Computed values

M'-type YTaO4 by DFT-PBEsol => mass density 7.630 g/cm^3, average nearest-neighbor distance 1.978 Å, a-axis lattice constant 5.105 Å, b-axis length 5.422 Å, cell parameter along the c axis 5.287 Å, lattice angle β of the conventional cell 96.73 ° [experiment: a = 5.109, c = 5.296 Å (powder, synchrotron X-ray diffraction, on the paper's own axes); YTaO4 (M' monoclinic, P2/c): density = 7.55 g/cm³ (lightly doped phosphor)]
FePd (R-3m) by DFT-PBE => a-axis lattice constant 2.720 Å, cell parameter along the c axis 13.05 Å
Hg4ZnSe5 (R3m), Au substituting for Hg (site 4 of 4), 8.33% Au by DFT (LDA) (remark: doubtful) => M_tot per cell 0.018 Bohr magnetons, maximum local spin moment 0.003 Bohr magnetons
2H-WSe2 (#194), neutral vacant Se site, calculated in a cell of 24 atoms by PBE+D3(BJ) => calculated largest gap near EF 0.526 eV, calculated HOMO-LUMO gap 0.526 eV [experiment: undoped WSe2 (2H, P63/mmc): band gap = 1.2 eV]